{"compound": "Al1 Sb1", "system": "under biaxial strain of -3.6% in the (001) plane", "method": "GW (G₀W₀@PBE)", "calculated energy band gap [eV]": 1.41, "measured": "unstrained Al1 Sb1 (cubic, F-43m): band gap 1.62 eV (298 K)"}
{"compound": "C1 Si1", "space_group": "Cm, no. 8", "method": "optB86b-vdW", "calculated energy band gap [eV]": 2.08, "measured": "C1 Si1 (8-layer polytype, P63mc): band gap 2.8 eV (optical)"}
{"compound": "ordered Si₀.₅Ge₀.₅", "space_group": "P3̄m1, no. 164", "method": "HSE06", "calculated energy band gap [eV]": 0.68, "measured": "Si0.5Ge0.5 (alloy, amorphous): optical gap 1.45 eV (film, hydrogenated a-Si,Ge:H, about 50 at.% Ge, glow discharge, Tauc plot)"}
{"compound": "Cu2 S2 Se2 W1", "space_group": "P2, no. 3", "system": "uniaxial [010] strain of +4.5%", "method": "GW (G₀W₀@PBE)", "calculated energy band gap [eV]": 1.87}
{"compound": "ordered KTa₀.₅Nb₀.₅O₃", "space_group": "P4/mmm, no. 123", "system": "[001]–[100] shear strain: +3.6%", "method": "PBEsol0", "calculated energy band gap [eV]": 3.55, "measured": "unstrained KTa0.5Nb0.5O3 (alloy): band gap 3.6 eV"}
{"compound": "ordered Sr₀.₅Ca₀.₅TiO₃", "space_group": "Cmcm, no. 63", "system": "under biaxial strain of +2% in the (001) plane", "method": "revPBE", "calculated energy band gap [eV]": 2.05}
{"compound": "Al7 Pt1", "space_group": "Pmmm, no. 47", "method": "PBEsol", "calculated energy band gap [eV]": 0.00}
{"compound": "ordered Cd₀.₅Hg₀.₂₅Zn₀.₂₅S", "space_group": "P3m1, no. 156", "system": "uniaxial [112̄0] strain of -3%", "method": "HSE06@PBE", "calculated energy band gap [eV]": 1.53}
{"compound": "NbP", "space_group": "I41md", "system": "+3% biaxial strain in the (110) plane", "method": "HSE06", "remark": "doubtful: the step to a band edge, which was taken from another method's bands, may not hold here", "calculated energy band gap [eV]": 0.00, "measured": "unstrained NbP (non-centrosymmetric tetragonal, I41md): band gap 0 eV (metallic, no gap)"}
{"compound": "C5 Ge1 Si6", "space_group": "P31m, no. 157", "system": "(0001) plane strained biaxially by +2%, remaining dimensions unchanged", "method": "HSE06@PBE", "calculated energy band gap [eV]": 2.19}
{"compound": "cubic BaTiO3", "space_group": "Pm-3m", "system": "-3% biaxial strain in the (111) plane", "method": "LDA", "calculated energy band gap [eV]": 1.64, "measured": "unstrained BaTiO3 (Pm-3m): band gap 3.41 eV (thermal gap from high-temperature equilibrium conductivity (above 600 C), conductivity minimum vs PO2)"}
{"compound": "HgBiO2", "space_group": "P4mm", "method": "revPBE", "calculated energy band gap [eV]": 0.00}
{"compound": "BaAg2SnS4", "space_group": "I222", "system": "-0.5% biaxial strain in the (001) plane", "method": "GLLB-SC", "calculated energy band gap [eV]": 1.39, "measured": "BaAg2SnS4 (I222): optical gap 1.77 eV (at room temperature, by diffuse reflectance, on a polycrystalline sample)"}
{"compound": "ordered MgS₀.₈₇₅Se₀.₁₂₅", "space_group": "P3m1, no. 156", "system": "uniaxial [11̄00] strain of +1%", "method": "LDA", "calculated energy band gap [eV]": 2.33}
{"compound": "ordered MgZr₀.₅Ti₀.₅O₃", "space_group": "Fm3̄m, no. 225", "method": "HSE06", "calculated energy band gap [eV]": 2.50}
{"compound": "BaZrS3", "space_group": "P63/mmc", "method": "HSEsol", "calculated energy band gap [eV]": 0.61, "measured": "BaZrS3 (Pnma): band gap 1.78 eV (powder, diffuse reflectance)"}
{"compound": "MoSe2", "system": "sheet, -0.5% biaxial strain in its plane", "method": "HSE06@PBE", "calculated energy band gap [eV]": 2.03}
{"compound": "ordered Mg₀.₅Zn₀.₅O", "space_group": "Cm, no. 8", "system": "uniaxial [100] strain of -3%", "method": "PBE0", "calculated energy band gap [eV]": 4.34, "measured": "Mg0.5Zn0.5O (alloy): band gap 4.5 eV (film, metastable solid solution)"}
{"compound": "Fe4 Lu1 Tb1", "space_group": "F4̄3m, no. 216", "method": "PBE", "calculated energy band gap [eV]": 0.00}
{"compound": "ordered Ga₀.₇₅Al₀.₂₅P", "space_group": "Pmm2, no. 25", "method": "GW (G₀W₀@PBE)", "calculated energy band gap [eV]": 2.13}
{"compound": "Ba2 Mo1 O6 Zn1", "space_group": "Fm3̄m, no. 225", "system": "P = 12 GPa", "method": "HSE06@PBE", "calculated energy band gap [eV]": 4.06}
{"compound": "Hg1 Na2 O2", "space_group": "I4/mmm, no. 139", "system": "under biaxial strain of +1.6% in the (001) plane", "method": "PBE", "calculated energy band gap [eV]": 1.69}
{"compound": "O1 Sn1", "space_group": "Pmn2₁, no. 31", "method": "r²SCAN+D3(BJ)", "calculated energy band gap [eV]": 1.65, "measured": "O1 Sn1 (P4/nmm): band gap 0.7 eV (indirect, approximate)"}
{"compound": "Hf1 O6 Si2", "space_group": "C222, no. 21", "system": "uniaxial [010] strain of -1%", "method": "HSE06@PBE", "calculated energy band gap [eV]": 6.63}
{"compound": "Hf2 Mg1 O5", "space_group": "Cmcm, no. 63", "system": "under biaxial strain of -1% in the (010) plane", "method": "PBEsol", "calculated energy band gap [eV]": 4.77}
{"compound": "ordered Sn₀.₂₅Ge₀.₆₂₅Si₀.₁₂₅", "space_group": "P3m1, no. 156", "system": "[112̄0]–[11̄00] shear strain: +1.12%", "method": "HSE06", "remark": "doubtful: the step to a band edge, which was taken from another method's bands, may not hold here", "calculated energy band gap [eV]": 0.00}
{"compound": "Al8 C3 N4", "space_group": "R3̄m, no. 166", "system": "P = 5 GPa", "method": "PBEsol", "calculated energy band gap [eV]": 0.00}
{"compound": "Ba2 Bi1 Se6 Ta1", "space_group": "Fm3̄m, no. 225", "method": "HSE06@PBE", "calculated energy band gap [eV]": 1.37}
{"compound": "TiZrSe4", "space_group": "P-6m2", "method": "LDA", "calculated energy band gap [eV]": 0.00}
{"compound": "Ge4 O1 S3", "space_group": "Pm, no. 6", "method": "LDA", "calculated energy band gap [eV]": 0.85}
{"compound": "O1 Zn1", "system": "uniaxial [112̄0] strain of +2%", "method": "PBEsol", "calculated energy band gap [eV]": 0.62, "measured": "unstrained O1 Zn1 (P63mc): band gap 3.2 eV (300 K)"}
{"compound": "Ge2 In1 Sb1 Te5", "space_group": "P3m1, no. 156", "method": "HSE03", "calculated energy band gap [eV]": 0.32}